Simulation summary

r2SCAN+U predicts that MnFe2Sb3O12 (space group No. 109) has a spin polarisation of the current along its most favourable direction of 0.0 %, a largest altermagnetic splitting between spin-up and spin-down bands of 0.00 eV, an avg. altermagnetic splitting ΔE_avg of 0.000 eV and an energy gain of the most stable altermagnetic configuration over the lowest non-altermagnetic one of -7.3 meV per magnetic atom. r2SCAN+rVV10 gives CsPbInSe3 (space group Cmcm) an E_form of -0.9 eV atom⁻¹. DFT-r2SCAN predicts that W7Al (space group No. 123) has an average volume per atom of 16 Å3/atom. HSEsol gives Tl2AgI3 (space group No. 148) a magnetic moment per atom of 0.0 μB per atom. DFT-HSE06 gives NaGeP (space group No. 198) a computed lowest direct bandgap of 1.82 eV. r2SCAN+rVV10 gives BNI (space group No. 39) an E_form of -0.9 eV atom⁻¹. DFT-r2SCAN predicts that Co6Fe3Ge3O16 (space group No. 1) has a mass per unit volume of 5.72 g/cc and an energy of cohesion of 5.03 eV atom⁻¹. DFT-r2SCAN gives Li4ZnF6 (space group C2) an E_form of -3.0 eV atom⁻¹. DFT-r2SCAN gives CaSc2ZrN4 (space group No. 139) an average volume per atom of 12 Å3/atom. DFT-PBE predicts that Re3Ir (space group P63/mmc) has an average volume per atom of 15 Å3/atom. DFT-PBE gives MgMnGe (space group No. 129) a magnetic moment per atom of 0.0 μB per atom. DFT-r2SCAN gives RbNaZrF6 (space group No. 129) a mass per unit volume of 3.25 g/cc, an energy above the convex hull of competing phases of 15 meV per atom and an energy of cohesion of 5.07 eV atom⁻¹. In the lab, NaCl (halite, Fm-3m) shows a density of 2.163 g/cm³ (at STP). In the lab, NaCl (rock salt, Fm-3m) shows a band gap of 8.75 eV (mostly low-temperature values). r2SCAN0 gives B2 NaCl (space group No. 221) a computed lowest direct bandgap of 7.22 eV, a mass per unit volume of 2.35 g/cc and an energy above the convex hull of competing phases of 163 meV per atom. the learned potential PET-MAD, at its own relaxed structure and not DFT's gives Li3Zn2Bi2 (space group No. 122) a volume after relaxation with a machine learning potential of 21.46 Å3/atom, a MLIP formation energy (MLIP-relaxed structures) of -0.276 eV atom⁻¹ and an energy relative to competing phases from a machine-learning potential at its own optimized geometries of 126 meV per atom. DFT-r2SCAN predicts that NaPt6Zn4In (space group Cmmm) has a mass per unit volume of 14.42 g/cc, an energy above the convex hull of competing phases of 59 meV per atom, an energy of cohesion of 4.16 eV atom⁻¹ and an electronic DOS g(EF) of 0.22 per eV per atom. r2SCAN+rVV10 predicts that BaH3BO4 (space group P-1) has a computed Eg of 5.0 eV. DFT-r2SCAN gives the (100) surface of Ti3Zn (space group Pm-3m) a surface energy of 2.0 J/m². As measured, Li2O (Fm-3m) has a band gap of 8.0 eV. GW (G0W0@HSE06) predicts that Li2O (space group No. 225) has a computed Eg of 8.6 eV. DFT-PBE predicts that BeF2 (space group No. 152) has a computed Eg of 8.0 eV. r2SCAN+U predicts that K3CoF6 (space group No. 65) has an average volume per atom of 17 Å3/atom. In experiments on Cu2CdSnTe4 (I-42m), the density is 6.127 g/cm³ (stannite, 300 K, X-ray). DFT-r2SCAN gives stannite-type Cu2CdSnTe4 a mass per unit volume of 5.96 g/cc, an energy above the convex hull of competing phases of 10 meV per atom and an energy of cohesion of 2.92 eV atom⁻¹. DFT-r2SCAN predicts that Mn4FeAu (space group P4/mmm) has a mass per unit volume of 9.03 g/cc, an energy above the convex hull of competing phases of 66 meV per atom, an energy of cohesion of 3.61 eV atom⁻¹ and an electronic DOS g(EF) of 0.63 per eV per atom. DFT-r2SCAN predicts that Cs4Ag2F13 (space group No. 123) has a computed Eg of 0.2 eV. DFT-PBEsol gives KCuThS3 (space group No. 63) an average volume per atom of 24 Å3/atom. DFT-HSE06 predicts that CsTlAl2O4 (space group No. 216) has a computed Eg of 4.6 eV. DFT-r2SCAN predicts that thoreaulite (SnTa2O6) has a mass per unit volume of 8.20 g/cc, an energy above the convex hull of competing phases of -28 meV per atom and an energy of cohesion of 6.77 eV atom⁻¹. DFT-HSE06 predicts that CsK(ClO4)2 (space group No. 6) has an E_form of -0.6 eV atom⁻¹. As measured, BeBr2 (Ibam) has a volume of 26.77 Å³/atom (diffraction). r2SCAN+rVV10 gives BeBr2 (space group No. 72) an average volume per atom of 26 Å3/atom. DFT-PBE predicts that GaSBr (space group No. 173) has a magnetic moment per atom of 0.0 μB per atom. r2SCAN+U gives Ac2MnPtO6 (space group P21/c) an average volume per atom of 13 Å3/atom. DFT-HSE06 gives Sr4SbI5 (space group No. 65) a computed Eg of 2.2 eV. r2SCANh gives Ba2LaNbO6 (space group C2/m) a computed Eg of 4.4 eV.